Task: estimate the PBEsol result for Zr2CAl MAX phase in P63/mmc.
Answer: D(E) averaged from about 0.2 eV below to about 0.2 eV above E$_F$ 0.330 states/eV per atom, modulus of rigidity (Hill average) 96.92 GPa, Hill Young's modulus E$_H$ 233.6 GPa, second-order elastic constant C$_{11}$ 274.7 GPa, second-order elastic constant C$_{12}$ 67.32 GPa and second-order elastic constant C$_{13}$ 67.70 GPa

In experiments on unstrained ZrO2 (Pca21), the volume is 11.28 Å³/atom (diffraction).
Q: What does rigid-ion Morse (force field) give for ZrO2 in Pca21 (-3% uniaxial strain along [010])?
A: The mean atomic volume is 11.3 Å^3/atom.

Task: estimate the r2SCAN+D3(BJ) result for Sn2GeSi in R3m.
Answer: mean atomic volume 27.9 Å^3/atom

Q: What does LDA give for tetragonal TiZrBa$_2$O$_6$ in P4/mmm?
A: The mean atomic volume is 13.2 Å^3/atom.

Q: What does PBEsol give for M'-type TaYO$_4$ (-2.4% biaxial strain in the (001) plane)?
A: The harmonic mean of the directional hole effective masses is 1.820 m0, the E$_{strained}$ − E$_{unstrained}$ is 13.69 meV atom⁻¹ and the mean in-plane stress σ$_∥$ (positive = tensile) is -7.543 GPa.

Task: estimate the PBEsol result for monoclinic Al$_4$SnZnO$_8$ in C2/m (+0.75% biaxial strain in the (001) plane).
Answer: maximum distance from Sn to its first-shell neighbors 2.285 Å and strain component in the direction normal to (001) -0.694 %

Q: What does PBE+D3(BJ) give for monoclinic VInTe$_4$ in P2/m?
A: The minimum first-shell distance around Te is 2.658 Å and the maximum distance from Te to its first-shell neighbors is 2.964 Å.

Task: estimate the r²SCAN result for orthorhombic V$_2$Nb$_2$CN$_3$ in Imm2 (+1.5% uniaxial strain along [001]).
Answer: D(E) averaged from about 0.2 eV below to about 0.2 eV above E$_F$ 0.499 states/eV per atom, E$_{strained}$ − E$_{unstrained}$ 3.099 meV atom⁻¹ and tension-positive uniaxial stress 6.808 GPa

Task: estimate the GFN1-xTB (tight binding) result for tetragonal GeSi$_3$ in P-4m2 (+3% biaxial strain in the (100) plane).
Answer: softest optical mode frequency at q = 0 (negative if unstable) 108.0 cm⁻¹

In experiments on Si (Fd-3m), the longitudinal speed of sound is 9.2 km/s and the transverse speed of sound is 5.34 km/s. In experiments on Si (phase not stated), the Debye temperature is 645 K (low-temperature value).
Q: What does r²SCAN give for lonsdaleite Si?
A: The polycrystalline longitudinal elastic wave velocity v$_l$ is 8.995 km s⁻¹, the transverse wave speed c$_T$ in a polycrystalline solid is 5.410 km s⁻¹ and the Debye temperature Θ$_D$ from the average sound velocity is 654.5 K.

Q: What does PBEsol give for beta-Li$_3$Sb (+2.4% biaxial strain in the (111) plane, other dimensions held)?
A: The harmonic mean of the directional hole effective masses is 0.281 m0, the E$_{strained}$ − E$_{unstrained}$ is 5.583 meV atom⁻¹ and the mean in-plane stress σ$_∥$ (positive = tensile) is 2.181 GPa.

Task: estimate the vdW-DF-C09 result for K2NiF4-type PbBa$_2$O$_4$.
Answer: softest optical mode frequency at q = 0 (negative if unstable) 72.57 cm⁻¹

Task: estimate the GFN1-xTB (tight binding) result for hexagonal BAs in P6$_3$/mmc (-1% biaxial strain in the (0001) plane).
Answer: softest optical mode frequency at q = 0 (negative if unstable) -226.4 cm⁻¹

Task: estimate the PBEsol result for L12 TaIr3 in Pm-3m (+2.25% biaxial strain in the (001) plane, other dimensions held).
Answer: D(E) averaged from about 0.2 eV below to about 0.2 eV above E$_F$ 0.392 states/eV per atom, average Fermi velocity 5.789 10⁵ m/s, E$_{strained}$ − E$_{unstrained}$ 35.23 meV atom⁻¹ and mean in-plane stress σ$_∥$ (positive = tensile) 16.36 GPa

Task: estimate the PBEsol result for tetragonal NbZrCN in P4/mmm (-1% uniaxial strain along [001]).
Answer: mean transverse normal strain 0.146 %

Q: What does PBE give for monoclinic Ir$_4$GeSi$_3$ in Pm?
A: The D(E) averaged from about 0.2 eV below to about 0.2 eV above E$_F$ is 0.480 states/eV per atom.